Calculated properties

## zinc-blende InP in F-43m, +1% uniaxial strain along [111]
RPBE results
electron effective mass: 0.04 m0
measured: unstrained InP (F-43m): electron mass = 0.08 m_e (300 K)

## NiZnInBi in P3m1, +1.5% biaxial strain in the (0001) plane
DFT-PBEsol results
density of electronic states g(E) within roughly 0.2 eV on either side of the Fermi level: 0.401 states/eV per atom
mean Fermi speed: 8.044 10⁵ m/s
mean in-plane stress σ∥ (positive = tensile): 2.133 GPa

## S in P3₁21, +2.4% biaxial (112̄0) strain at constant perpendicular cell length
PBE+D3(BJ) results
lowest optical-branch frequency at the BZ center (negative for an imaginary mode): 113.6 cm⁻¹

## RuCo₃Si₄ in R3, -1% isotropic strain within the (0001) plane
DFT-PBEsol results
εzz (z normal to the (0001) plane): 0.829 %

## ZrGe₄SiN₈ in C2/m
DFT-PBE results
electron effective mass: 0.19 m0

## NbSiAs in P4/nmm
DFT-r2SCAN results
atomic volume: 16.2 Å³/atom
measured: volume = 16.04 Å³/atom (diffraction)

## Co₃Ag₃Al₂ in Fmmm
DFT-PBEsol results
total magnetic moment per atom: 0.32 μB/atom

## CdF₂, free-standing 2D crystal, uniaxial Δa/a0 = +1.6%, with a the shortest lattice vector
DFT-PBEsol results
electron effective mass: 0.56 m0

## W₄RuNi in R3̄m
SevenNet-l3i5 (machine-learned potential) results
remark: doubtful: it relaxed to a cell whose proportions differ from the given one's by over 8%
lowest optical-branch frequency at the BZ center (negative for an imaginary mode): -54.32 cm⁻¹

## Mg₂Cd₂Te₃Se in C2, -1.5% isotropic strain within the (001) plane
PW91 results
hole effective mass (harmonic mean over directions): 0.301 m0

## Ag5CuSn2 in Pm, +0.5% uniaxial strain along [001]
DFT-PBEsol results
atomic volume: 17.5 Å³/atom

## antiperovskite Sc3InB in Pm-3m, at 12 GPa
DFT-PBEsol results
density of electronic states g(E) within roughly 0.2 eV on either side of the Fermi level: 1.095 states/eV per atom

## BePdF₆ in R3̄, -3.6% biaxial (0001) strain at constant perpendicular cell length
DFT-PBE results
hole effective mass (harmonic mean over directions): 3.394 m0
mean in-plane stress σ∥ (positive = tensile): -5.061 GPa

## L10 NiFe in P4/mmm, [001] axis strained uniaxially by +1.6%
r2SCAN+rVV10 results
atomic volume: 11.1 Å³/atom
measured: unstrained NiFe (P4/mmm): volume = 11.49 Å³/atom (diffraction)

## BiSbSe₂Te in R3m
r2SCAN+D3(BJ) results
calculated E_gap: 0.56 eV
measured: BiSbSe2Te (alloy, R-3m): band gap = 0.26 eV (5 K, onset of infrared transmittance)

## IrNiSi₂ in Pmn2₁
MACE-MPA-0 (machine-learned potential) results
Voigt–Reuss–Hill shear modulus: 86.69 GPa
E_VRH: 225.9 GPa
Poisson's ratio from the Hill-averaged bulk and shear moduli: 0.303
aggregate compressional wave velocity VP: 5.688 km/s
aggregate shear-wave velocity VS: 3.024 km/s
Debye temperature (elastic): 423.0 K

## ordered Ge₂.₅Si₀.₅N₄ in I4̄, applied [100]–[001] shear of +6.75%
HSE06@PBE results
calculated E_gap: 3.03 eV

## GeSiO4 in C2221
DFT-PBE results
cell parameter a: 7.179 angstrom
unit-cell edge length b: 7.186 angstrom
c lattice constant: 7.119 angstrom
volumetric mass density: 2.979 g/cm3
avg. NN distance rNN: 1.655 angstrom

## HfSSe, free-standing 2D crystal, under an in-plane biaxial strain of +1%
DFT-r2SCAN results
avg. NN distance rNN: 2.586 angstrom
thickness t measured between outermost atomic centres: 3.241 angstrom
shortest bond length from Se to its first coordination sphere: 2.664 angstrom
maximum distance from Se to its first-shell neighbors: 2.688 angstrom

## RhCu in Cmmm, pressure: 12 GPa
DFT-r2SCAN results
cell parameter a: 2.657 angstrom
unit-cell edge length b: 4.381 angstrom
c lattice constant: 4.257 angstrom
volumetric mass density: 11.15 g/cm3
avg. NN distance rNN: 2.509 angstrom
shortest bond length from Cu to its first coordination sphere: 2.509 angstrom

## RbPbI₃ in Pnma
DFT-PBEsol results
remark: doubtful
hole effective mass (harmonic mean over directions): 0.829 m0

## InGaAlP₃ in P3m1, -1% isotropic strain within the (0001) plane
HSE06@PBE results
calculated E_gap: 1.84 eV

## Ga₅AlAs₆ in Cm
DFT-PBEsol results
shortest bond length from As to its first coordination sphere: 2.458 angstrom
maximum distance from As to its first-shell neighbors: 2.467 angstrom

## W₂Mo₂BP in P2₁, [100] axis strained uniaxially by +1.5%
PET-MAD-S 1.6 (machine-learned potential) results
E(ε) − E(0): 3.564 meV per atom
uniaxial stress (tension positive): 5.318 GPa